First-principles data

Ta₃Ga₂ intermetallic in P4/mbm, +2% biaxial strain parallel to (110)
functional: DFT (PBE)
unit-cell parameter a: 6.924 Å
c-axis length: 3.585 Å
density: 13.19 g/cc
average nearest-neighbor distance ⟨dNN⟩: 2.589 Å
minimum first-shell distance around Ta: 2.624 Å
maximum distance from Ta to its first-shell neighbors: 2.791 Å

potassium silver fluoride (K₂AgF₄) in I4/mmm, (110) plane strained biaxially by +1.5%, remaining dimensions unchanged
functional: vdW-DF-C09
electronic DOS in a window of about ±0.2 eV centered on the Fermi energy: 0.407 states/eV per atom
strain energy Es: 2.765 meV/atom
average in-plane stress (tensile positive): 1.601 GPa

FeIr₃Sn₄ intermetallic in R3, (0001) plane strained biaxially by +2.4%, remaining dimensions unchanged
functional: DFT (PBEsol)
remark: not the ground state
magnetic moment: 0.20 Bohr magnetons per atom

Al3As2Sb in P2/m
functional: LDA (VWN)
electronic DOS in a window of about ±0.4 eV centered on the Fermi energy: 0.403 states/eV per atom

mercury zinc sulfide (HgZn₅S₆) in P3m1
functional: Stillinger-Weber (force field)
average volume per atom: 20.6 Å³/atom

YSc5GaN7 in Cm
functional: PET-OMAD-S+D3(BJ) (machine-learned potential)
ΔEf: -1.87 eV per atom

ZnGe4S5 in I4/mmm, at 2 GPa
functional: r2SCAN+rVV10
remark: doubtful: the gap is so narrow that the bands may be crossed or inverted
theoretical minimum vertical band gap: 0.239 eV

GeSi₉ in R3m, under uniaxial strain of -2% in the [11̄00] direction
functional: Tersoff (force field)
strain energy Es: 3.542 meV/atom
uniaxial tensile stress (negative in compression): -2.767 GPa

gray selenium (Se), (0001) plane strained biaxially by +2.4%, remaining dimensions unchanged
functional: PBE+D3(BJ)
remark: doubtful
static dielectric constant: 20.6
observed: unstrained Se (trigonal, P3121): static permittivity 8.5

zinc-blende GaSb in F-43m, +1.5% biaxial strain in the (001) plane
functional: DFT (PBEsol)
strain energy Es: 2.789 meV/atom

ScTaGe4 in F222, +1.6% uniaxial strain along [100], other dimensions held
functional: vdW-DF-cx
electronic DOS in a window of about ±0.2 eV centered on the Fermi energy: 0.354 states/eV per atom

Zn₃S₂Se in P3m1
functional: PBE+D3(BJ)
remark: doubtful: it includes the strain energy of another functional's geometry
ΔEf: -0.82 eV per atom

ZrTa intermetallic in R3̄m
functional: EAM (force field)
lowest Γ-point phonon frequency excluding acoustic modes (imaginary reported as negative): 62.12 cm-1

MgSnAs2 in R3m, -4.5% uniaxial strain along [0001], other dimensions held
functional: DFT (PBE)
remark: doubtful
electronic DOS in a window of about ±0.2 eV centered on the Fermi energy: 0.043 states/eV per atom

LuTaS₂Se₂, two-dimensional (2D) nanosheet
functional: HSE03
remark: doubtful
VBM depth below vacuum: 6.35 eV

monoclinic Cu2GeS3 in Cc
functional: rev-vdW-DF2
remark: doubtful: the gap is so narrow that the bands may be crossed or inverted
theoretical energy gap: 0.14 eV
observed: band gap 1.65 eV (powder, 295 K, quantum-efficiency edge)

lutetium iodide (LuI₂) in Fm3̄m
functional: PET-OMAD-S (machine-learned potential)
ΔEf: -0.95 eV per atom

LaLuAl2O6 in I-42m, +1% uniaxial strain along [110]
functional: r2SCAN+rVV10
remark: doubtful
hole eff. mass (directional harmonic avg.): 1.185 m0

Ru₆Ge₂Si in P6̄, +0.5% biaxial strain parallel to (0001)
functional: DFT (PBEsol)
theoretical energy gap: 0.00 eV

magnesium chromium oxide (MgCrO₄) in Cmcm
functional: SevenNet-0 (machine-learned potential)
average volume per atom: 12.8 Å³/atom
observed: volume 11.78 Å³/atom (diffraction)

cubic perovskite LaAlO₃, +1% biaxial strain parallel to (111)
functional: r2SCAN meta-GGA
remark: without LO-TO splitting
highest-frequency Γ mode without LO–TO splitting: 648 cm-1

RuCuAl intermetallic in F4̄3m
functional: DFT (PBEsol)
ΔEf: 0.25 eV per atom

Pb₄SnSe₃Te₂ in Cm
functional: PET-OMAD-S (machine-learned potential)
bulk modulus: 45 GPa

CdZnSSe in P3m1
functional: DFT-LDA
average volume per atom: 22.9 Å³/atom